| Crystal | Space group | System | Method | Result | experiment |
|---|---|---|---|---|---|
| CaAgAu<sub>4</sub> | F-43m, no. 216 | - | r²SCAN | states at Fermi level with spin-orbit coupling 0.33 per eV per atom | - |
| Rh<sub>6</sub>IrGa | P4/mmm, no. 123 | - | r²SCAN | permittivity at 633 nm (ε1) -30; permittivity at 633 nm (ε2) 38 | - |
| smirnite (Bi<sub>2</sub>O<sub>2</sub>(TeO<sub>3</sub>)) | - | - | GW (G₀W₀@r2SCAN) | calculated least direct gap 3.60 eV; quasiparticle weight at valence top 0.77; quasiparticle weight at conduction bottom 0.81; calculated band gap with spin-orbit coupling 3.53 eV; calculated least direct gap with spin-orbit coupling 3.53 eV | band gap = 3.21 eV |
| Y<sub>4</sub>P<sub>3</sub> | R-3m, no. 166 | - | r2SCAN+rVV10 | mean Bader charge (Y) 1.48 e; mean Bader charge (P) -1.98 e | - |
| La<sub>3</sub>Al<sub>2</sub>Sn<sub>2</sub> | Immm, no. 71 | 119Sn Mössbauer spectroscopy | r²SCAN | isomer shift against CaSnO3 or SnO2 (Sn) 1.81 mm/s; quadrupole splitting (Sn) 0.57 mm/s; field gradient Vzz (Sn) -6.90 ×10²¹ V/m²; field gradient's asymmetry (Sn) 0.02 | - |
| K<sub>2</sub>Cu<sub>3</sub>Zn(PO<sub>4</sub>)<sub>3</sub>F | P2<sub>1</sub>/m, no. 11 | - | r²SCAN | bulk modulus 47 GPa | - |
| CaMg<sub>14</sub>Al | Amm2, no. 38 | - | r²SCAN | absorption of a small sphere in water (400 to 700 nm) 7.2 μm²/μm³; absorption of a small sphere in water (700 to 1350 nm) 1.3 μm²/μm³ | - |
| NbFeNiRu | Pmmm, no. 47 | - | r²SCAN | bulk modulus 218 GPa | - |
| PdAgAu<sub>14</sub> | Amm2, no. 38 | - | r²SCAN | mean Bader basin volume (Pd) 15.9 Å³; mean Bader basin volume (Ag) 15.2 Å³; mean Bader basin volume (Au) 17.6 Å³ | - |
| Nb<sub>3</sub>Mo<sub>4</sub>Cr | P4/mmm, no. 123 | - | r²SCAN | plasma frequency 6.58 eV; rms Fermi velocity 7.15 ×10⁵ m/s; resistivity times mean free path 8.81 ×10⁻¹⁶ Ω m²; lowest plasma frequency 5.59 eV; highest plasma frequency 7.02 eV; resistivity times mean free path along best axis 7.84 ×10⁻¹⁶ Ω m² | - |
| CsRb<sub>2</sub>Ca<sub>2</sub>Br<sub>7</sub> | I4/mmm, no. 139 | - | r2SCAN+rVV10 | hole mass (in the ab plane) 3.9 m_e; hole mass (along c) 2.6 m_e | - |
| ordered AgIn<sub>0.5</sub>Ga<sub>0.5</sub> | R-3m, no. 166 | - | r²SCAN | nearest neighbours (Ag–Ga) 2.78 Å; nearest neighbours (Ag–In) 3.00 Å | - |
| RhZn<sub>3</sub> | Pm-3m, no. 221 | - | r²SCAN | volume 13.4 Å³ per atom | - |
| K<sub>4</sub>Pa<sub>3</sub>NpN<sub>8</sub> | R-3m, no. 166 | - | r²SCAN | other spins edge below the valence band top 0.80 eV; other spins edge above the conduction band bottom 0.37 eV | - |
| In(NH<sub>3</sub>)<sub>3</sub>Cl<sub>3</sub> | P-1, no. 2 | - | r2SCAN+rVV10 | electron mass (at 7° from the normal to the ac plane) 0.45 m_e; electron mass (at 3° from [10−1]) 0.52 m_e; electron mass (at 29° from [101]) 0.60 m_e | - |
| Ca<sub>4</sub>In<sub>3</sub>Ge | Pmm2, no. 25 | - | r²SCAN | mean Bader basin volume (Ca) 16.4 Å³; mean Bader basin volume (In) 42.9 Å³; mean Bader basin volume (Ge) 40.2 Å³ | - |
| ordered Ga<sub>0.5</sub>Al<sub>0.5</sub>N | P3m1, no. 156 | - | r²SCAN | bulk modulus 204 GPa | - |
| KVP<sub>4</sub>O<sub>12</sub> | C2/m, no. 12 | - | r2SCAN+U | quadrupole coupling size (V) 10.1 MHz; highest NQR line (V) 2.15 MHz | - |
| Mn<sub>4</sub>Co<sub>8</sub>Ga<sub>3</sub>Ge | R-3m, no. 166 | - | r²SCAN | mean Bader basin volume (Mn) 10.2 Å³; mean Bader basin volume (Co) 11.8 Å³; mean Bader basin volume (Ga) 11.6 Å³; mean Bader basin volume (Ge) 13.1 Å³ | - |
| Cs<sub>3</sub>Dy<sub>2</sub>YTe<sub>6</sub> | C2/m, no. 12 | - | r2SCAN+rVV10 | mean electron effective mass 0.45 electron masses | - |
| K<sub>2</sub>Nd(NO<sub>3</sub>)<sub>5</sub>·2H<sub>2</sub>O | Fdd2, no. 43 | - | r²SCAN | mean Bader charge (K) 0.91 e; mean Bader charge (Nd) 2.33 e; mean Bader charge (N) 0.89 e; mean Bader charge (H) 0.63 e; mean Bader charge (O) -0.65 e | - |
| LaMg2Ni9 | R-3m | - | r²SCAN | mean Bader basin volume (La) 18.6 Å³; mean Bader basin volume (Mg) 5.8 Å³; mean Bader basin volume (Ni) 14.5 Å³ | - |
| Fr3Pu2Cl8 | P-1 | - | r2SCAN+rVV10 | energy above hull 33 meV/atom; density 5.10 g/cm³; formation energy with spin-orbit coupling -2.327 eV/atom | - |
| Ti<sub>4</sub>In<sub>2</sub>CN | P-3m1, no. 164 | - | r²SCAN | field gradient Vzz (N) -0.31 ×10²¹ V/m²; field gradient's asymmetry (N) 0.00; quadrupole coupling size (N) 0.153 MHz; highest NQR line (N) 0.115 MHz | - |
| Li3AgBr4 | Pmn21 | - | r2SCAN+rVV10 | hole mass (along a) 1.4 m_e; hole mass (along c) 7.5 m_e; hole mass (along b) 23 m_e | - |
| KCe<sub>2</sub>Se<sub>4</sub> | Imma, no. 74 | - | r2SCAN+rVV10 | mean Bader basin volume (K) 20.7 Å³; mean Bader basin volume (Ce) 20.7 Å³; mean Bader basin volume (Se) 40.7 Å³ | - |
| (C6H8N4)I2 | C2/m | - | r2SCAN+rVV10 | mean Bader charge (C) 0.34 e; mean Bader charge (H) 0.35 e; mean Bader charge (N) -0.85 e; mean Bader charge (I) -0.73 e | - |
| Mg<sub>2</sub>PuIrO<sub>8</sub> | Cmmm, no. 65 | - | r²SCAN | volume 11.5 Å³ per atom | - |
| Ba<sub>2</sub>Pd<sub>2</sub>Cu<sub>15</sub> | R-3m, no. 166 | - | r²SCAN | nearest neighbours (Cu–Cu) 2.47 Å; nearest neighbours (Pd–Pd) 2.61 Å; nearest neighbours (Ba–Pd) 3.03 Å | - |
| ordered FeAs<sub>0.5</sub>P<sub>1.5</sub> | Pm, no. 6 | - | r²SCAN | elastic constant (C11) 413 GPa; elastic constant (C12) 115 GPa; elastic constant (C13) 78.8 GPa; elastic constant (C22) 307 GPa; elastic constant (C23) 31.6 GPa; elastic constant (C33) 448 GPa | - |
| Rb<sub>3</sub>Ag<sub>2</sub>VBr<sub>9</sub> | P-3m1, no. 164 | - | r2SCAN+U+rVV10 | volume 30.4 Å³ per atom | - |
| Fe<sub>2</sub>(OH)<sub>3</sub>Cl | P2<sub>1</sub>/c, no. 14 | - | r2SCAN+U | formation energy -1.29 eV per atom | - |